Calculated properties

When Au ((111)-plane biaxial strain: +1.5%) is calculated with r2SCAN+rVV10, the volume is 17.5 Å³ per atom. In experiments on unstrained Au (Fm-3m), the volume is 16.88 Å³/atom (293 K, diffraction).